Q: What does DFT-PBEsol give for strontium calcium gold oxide (SrCaAu4O8) (I-4)?
A: The volume is 13.3 Å³ per atom.

Q: What does DFT-PBE give for lead zirconium niobium oxide (Pb2ZrNbO6) (P4/m)?
A: The volume is 14.2 Å³ per atom.

Task: estimate the DFT-r2SCAN result for strontium titanium lead oxide (Sr2TiPbO6) (P4mm).
Answer: volume 13.8 Å³ per atom

Task: estimate the DFT-PBE result for quartz-type GaPO4.
Answer: volume 13.6 Å³ per atom
As measured, GaPO4 (P3121) has a volume of 12.60 Å³/atom (173 K, diffraction).

Q: What does DFT-PBEsol give for GeHf2N4 (P21/m)?
A: The volume is 14.5 Å³ per atom.

Task: estimate the DFT-PBE result for the Co-Cu-Au-In compound Co2CuAu3In6 (P2/m).
Answer: volume 20.8 Å³ per atom

Q: What does PET-MAD-S 1.6+D3(BJ) (machine-learned potential) give for TiO2(B)?
A: The volume is 11.8 Å³ per atom.
As measured, TiO2 (P42/mnm) has a volume of 10.41 Å³/atom (diffraction).

Task: estimate the PET-OMat-S (machine-learned potential) result for potassium sodium chloride (K2NaCl3) (I4/mmm).
Answer: volume 29.7 Å³ per atom

Task: estimate the MACE-MPA-0 (machine-learned potential) result for NaInH2O2 (C2).
Answer: volume 13.3 Å³ per atom

Q: What does DFT-PBE give for Bi2FeRuO6 (R3)?
A: The volume is 12.8 Å³ per atom.

Task: estimate the WC result for chalcopyrite CdSiAs2 (I-42d).
Answer: volume 23.9 Å³ per atom

Q: What does MACE-MPA-0+D3(BJ) (machine-learned potential) give for yttrium gallium indium nitride (YGaInN3) (Cm)?
A: The volume is 14.8 Å³ per atom.